First-principles data

Si5PC2 (Cm), far pair by AM05 => density of electronic states g(E) within roughly 0.4 eV on either side of the Fermi level 0.182 states/eV per atom
ordered Cs0.5K0.5MgF3 (Fm-3m) by DFT-PBEsol => polycrystalline P-wave velocity 5.693 km/s, shear sound speed (polycrystalline) 3.300 km/s, θD from the mean sound velocity 455.9 K
NiAs-type CrSb(11-20) slab, 4.0 Å film by DFT-PBEsol => density of electronic states g(E) within roughly 0.4 eV on either side of the Fermi level 0.549 states/eV per atom, spin polarisation of the electronic states near the Fermi level 58.63 %, maximum site-projected spin moment 3.247 μB
SiGe3 (P-4m2), neutral Cu interstitial, 32-atom cell by DFT-r2SCAN => largest displacement magnitude among host-lattice atoms 0.051 angstrom
Nb2W2MoS10 (Cm), sheet, 1 layer by r2SCAN+D3(BJ) => heat of formation -1.03 eV per atom
monoclinic Sc2O3, V_Sc⁰ defect (site 3 of 3), 45-atom cell, Sc-rich by DFT-r2SCAN => formation energy 13.81 eV
SnPbTe2(11-20) slab (R-3m), 9.0 Å film by DFT-PBE => surface formation energy 0.22 J m-2
pyrochlore Hf2Y2O7 by r2SCAN+rVV10 => calculated largest spacing between adjacent energy levels near the Fermi level 3.805 eV, calculated HOMO-LUMO gap 3.805 eV
Ni9Fe2Mn (P4/mmm), Li_Ni defect (site 4 of 4), 11.1% Li by vdW-DF-C09 => density of electronic states g(E) within roughly 0.4 eV on either side of the Fermi level 0.820 states/eV per atom, spin polarisation of the electronic states near the Fermi level -31.29 %, net magnetic moment of the simulation cell (spin only) 13.44 μB, maximum site-projected spin moment 3.245 μB
ordered Sc0.5Ga0.5N (P3m1), V_Ga⁰ defect, 36-atom cell, from the pure elements by DFT-PBEsol (remark: doubtful) => formation energy 7.58 eV
TaSiC2(11-20) slab (R3m), 6.4 Å film by DFT-PBE => surface formation energy 1.79 J m-2
AlLiF4(110) slab (P-43m), 5.9 Å film by HSE06@PBE => ionization potential (IP) 11.71 eV
Si4C3Ge (P-4m2) by DFT-r2SCAN => density of electronic states g(E) within roughly 0.4 eV on either side of the Fermi level 0.150 states/eV per atom
HgGeSb2 (R3m) by DFT-PBE => density of electronic states g(E) within roughly 0.2 eV on either side of the Fermi level 0.320 states/eV per atom, mean magnitude of the group velocity on the Fermi surface 4.930 10⁵ m/s
ordered Hf0.5Ti0.5Cl4 (P2) by optB88-vdW (remark: doubtful) => effective mass of electrons 4.57 m₀
ordered Ba0.5Sr0.5RuO3 (Imm2) by DFT-r2SCAN => density of electronic states g(E) within roughly 0.4 eV on either side of the Fermi level 0.292 states/eV per atom, spin polarisation of the electronic states near the Fermi level -73.78 %, maximum site-projected spin moment 1.129 μB
Ga5AlN6(10-10) slab (P31m), 9.6 Å film by HSE06@PBE => electron affinity 3.62 eV
NaNO2 (Imm2) by DFT (LDA) => mean atomic volume 12.2 Å³/atom [experiment: volume = 13.00 Å³/atom (30 K, diffraction)]
wurtzite InN(10-10) slab (P63mc), 6.1 Å film by DFT (LDA) => ionization potential (IP) 5.44 eV
In3PAsSb(010) slab (Imm2), 8.9 Å film by DFT-r2SCAN => mean nearest-neighbour distance 2.621 angstrom, z_max − z_min of the slab's atomic positions 7.231 angstrom, shortest interatomic contact 2.530 angstrom
MoSi2-type AlAu2 (I4/mmm), neutral Al vacancy, 27-atom cell by DFT-PBEsol => density of electronic states g(E) within roughly 0.4 eV on either side of the Fermi level 0.286 states/eV per atom
1T-PtSe2 (P-3m1) by DFT (LDA) (remark: doubtful: it includes the strain energy of another functional's geometry) => heat of formation -0.42 eV per atom
InAlPAs (R3m), (11-20) surface, 4.1 Å film by PBE+D3(BJ) => calculated E_gap 1.95 eV
CdAgLi2(100) slab (F-43m), 11.4 Å film by DFT-PBEsol (remark: doubtful) => density of electronic states g(E) within roughly 0.2 eV on either side of the Fermi level 0.395 states/eV per atom